First-principles data

Calculations on the Y-Hg-Ga compound Y3Hg2Ga4 in P-62m with r2SCAN meta-GGA yield a magnetization M of 0.00 μ_B/atom.

With r2SCAN meta-GGA, we obtain for La4Tc3O12 (lanthanum technetium oxide) in R-3 an atomic volume of 12.7 Å³ per atom.

Calculations on LiCr2O4 (lithium chromium oxide) in Pmc2_1 with r2SCAN+U yield a theoretical density of 4.36 g/cm³.

With DFT (PBE), we obtain for CsLaCdTe3 (cesium lanthanum cadmium telluride) in Cmcm a magnetization M of 0.00 μ_B/atom.

Calculations on MoO3H in Ama2 with r2SCAN+rVV10 yield an atomic volume of 10.9 Å³ per atom.

Calculations on layered double perovskite Co2LaBaO6 (double counting: fixed, kelvin: 600) with PBEsol+DMFT at 600 K with a fixed double counting yield a magnetic-ion contribution to the states at the poorer edge of the DMFT gap (0 if there is no gap or a wide band sets it) of 0.0 %.

With r2SCAN meta-GGA, we obtain for Fe2V2O7 (iron vanadium oxide) in C2/m an atomic volume of 11.9 Å³ per atom.

Calculations on CrBaAsF in P4/nmm with r2SCAN meta-GGA yield a magnetization M of 0.00 μ_B/atom.

With DFT (PBE), we obtain for sodium fluoborate (NaBF4) in I4_1/a an atomic volume of 11.9 Å³ per atom. When NaBF4 (Cmcm) is measured, the volume is 12.11 Å³/atom (diffraction).

Calculations on CuScMo2O8 in C2/m with r2SCAN meta-GGA yield a calculated energy band gap of 2.34 eV.

With DFT (PBE), we obtain for Fe2Ti4SiP2 in Amm2 a theoretical density of 5.40 g/cm³, an E_compound − E_competing phases of 48 meV atom⁻¹, a cohesive energy per atom of 5.65 eV atom⁻¹ and a DOS at EF of 0.72 per eV per atom.

With r2SCAN meta-GGA, we obtain for Na2Au3Sb2 (sodium gold antimonide) in R-3m a formation energy per atom of -0.24 eV atom⁻¹.

With r2SCAN meta-GGA, we obtain for ThBi2O4Se in P4/mmm an atomic volume of 17.3 Å³ per atom.

Calculations on Ho2Tl in P63/mmc with DFT (PBE) yield an atomic volume of 28.0 Å³ per atom.

Calculations on C49 titanium digermanide with DFT (PBE) yield a shear elastic modulus of 71 GPa and a modulus of elasticity in tension of 175 GPa.

With HSE06 hybrid DFT, we obtain for the Cs-Rb-Pb compound Cs3RbPb4 in Cc a calculated energy band gap of 0.86 eV.

Calculations on ZnMnF4 (zinc manganese fluoride) in I4_1md (element: Mn) with r2SCAN+U+V (U and V by linear response) yield a maximum local magnetic moment (r2SCAN+U+V) of 4.25 μB.

With a learned potential, which relaxed it where DFT didn't, we obtain for POF2 in P-1 a volume of the structure optimised with an ML potential alone of 15.02 Å³ per atom, a MLIP formation energy of the MLIP-relaxed structure of -2.471 eV atom⁻¹ and a distance to the convex hull for the structure optimised solely with a machine-learnt potential of 40 meV atom⁻¹.

With r2SCAN+U fit to orders, we obtain for Mg2NiFeO4 (magnesium nickel iron oxide) in Imma (transition: Curie) a paramagnetic Curie temperature θp by total-energy mapping of magnetic orders of 100 K, a spin-wave bandwidth from exchange constants fitted to magnetic orderings of 26 meV and a spin wave stiffness coefficient from exchange constants fitted to spin configurations of 21 meV Å².

With r2SCAN meta-GGA, we obtain for GeSi3O8 in P-4 an atomic volume of 15.0 Å³ per atom.

Calculations on the Hf-Al-Sn compound Hf5AlSn2 in I4/mcm with r2SCAN meta-GGA yield a calculated energy band gap of 0.00 eV.

With r2SCAN meta-GGA, we obtain for Ni4Rh5H3 (nickel rhodium hydride) in Immm a theoretical density of 10.39 g/cm³, an E_compound − E_competing phases of 69 meV atom⁻¹, a cohesive energy per atom of 4.34 eV atom⁻¹ and a DOS at EF of 0.72 per eV per atom.

Calculations on EuNiAl4 in Cmcm with r2SCAN meta-GGA yield an atomic volume of 17.7 Å³ per atom.

With r2SCAN meta-GGA, we obtain for LAH (LiAlH4) in C222_1 a bulk modulus K of 5 GPa.

With r2SCAN meta-GGA, we obtain for LiAl(PO4)(OH) in P-1 a theoretical density of 3.02 g/cm³, an E_compound − E_competing phases of -22 meV atom⁻¹ and a cohesive energy per atom of 5.34 eV atom⁻¹. In experiments on it, the density is 3 g/cm³ (montebrasite, calculated from X-ray cell).

With r2SCAN meta-GGA, we obtain for EuH2B2O3 in P31m a magnetization M of 0.88 μ_B/atom.

With DFT (PBE), we obtain for Ba2NI in R-3m a calculated Eg^dir of 1.15 eV.

With r2SCAN meta-GGA, we obtain for ZrMn2Co2P2 in Pnnm (remark: the magnetic order is undecided) a magnetization M of 1.14 μ_B/atom.

Calculations on RbAgCdTe2 in I-4m2 with r2SCAN meta-GGA yield a magnetization M of 0.00 μ_B/atom.

With HSE06 hybrid DFT, we obtain for caesium thorate (Cs2ThO3) in C2/m a calculated energy band gap of 3.78 eV.

With r2SCAN+D4, we obtain for nitrosyl iodide (NOI) in C2/m a lattice energy of 46.5 kJ/mol.

With r2SCAN meta-GGA, we obtain for the La-Mn-Sn compound LaMnSn2 in P4/nmm a theoretical density of 6.70 g/cm³, an E_compound − E_competing phases of 36 meV atom⁻¹, a cohesive energy per atom of 3.95 eV atom⁻¹ and a DOS at EF of 0.52 per eV per atom.